- S3O8 (P1): DD-r2SCANH calculated energy gap 9.01 eV
- orthorhombic RbBiCl2F2 (Cmcm): r2SCAN+rVV10 calculated energy gap 4.38 eV
- cubic holmium magnesium carbide (Ho3MgC) (Pm-3m): r2SCAN meta-GGA (remark: 4f levels left out) calculated energy gap 0.00 eV
- cubic gold sulfide (Au2S) (Pn-3m): HSE06 hybrid DFT calculated energy gap 2.97 eV
- tetragonal Pd-Cd compound PdCd (P4/mmm): r2SCAN meta-GGA calculated energy gap 0.00 eV
- SrAgP (P63/mmc): HSE06 hybrid DFT calculated energy gap 0.90 eV
- delafossite CuInO2 (R-3m): r2SCAN meta-GGA calculated energy gap 0.68 eV
- cubic Sc-Cr-Ga compound ScCr2Ga (Fm-3m): HSE06 hybrid DFT calculated energy gap 1.07 eV
- Ga4GeS4 (I-4): HSE06 hybrid DFT calculated energy gap 2.85 eV
- beta-GaS: DD-RSH-CAM with spin-orbit coupling calculated energy gap 2.98 eV; vs expt.: band gap = 2.62 eV (beta, hexagonal layered, single crystal, 10 K, optical transmission)
- Nd3GaO6 (Cmc21): HSE06 hybrid DFT (remark: 4f levels left out) calculated energy gap 5.29 eV
- hexagonal potassium tin arsenide (KSnAs) (P6_3mc): HSE06 hybrid DFT calculated energy gap 0.92 eV; vs expt.: band gap = 0.65 eV (powder, diffuse reflectance)
- BiSbI2 (C2/m): HSE06 hybrid DFT calculated energy gap 1.25 eV
- hexagonal tantalum nitride (Ta5N6) (P6_3/mcm): r2SCAN meta-GGA calculated energy gap 0.00 eV
- triclinic ReSeS (P-1): HSE06 hybrid DFT calculated energy gap 1.61 eV; vs expt.: ReSeS (alloy, P-1): optical gap = 1.39 eV (exciton peak in optical absorption)
- trigonal silver cadmium scandium iodide (AgCdScI6) (P312): HSE06 hybrid DFT calculated energy gap 1.91 eV
- tetragonal sodium indium selenide (NaInSe2) (I-42d): HSE06 hybrid DFT calculated energy gap 2.35 eV
- orthorhombic lanthanum bismuth sulfide (LaBi3S6) (Pmn2_1): HSE06 hybrid DFT calculated energy gap 1.95 eV
- tetragonal RbMgSF (I-4m2): HSE06 hybrid DFT calculated energy gap 3.71 eV
- tetragonal LaRu2SiP (I4mm): optB86b-vdW calculated energy gap 0.00 eV
- trigonal NaNb2PTe2 (P-3m1): DFT (PBE) calculated energy gap 0.00 eV
- monoclinic Cs2BrCl5 (P2/m): r2SCAN+rVV10 calculated energy gap 2.54 eV
- hexagonal SrInON (P6_3mc): r2SCAN meta-GGA calculated energy gap 1.25 eV
- rhombohedral C2H (R-3m): DD-RSH-CAM calculated energy gap 5.74 eV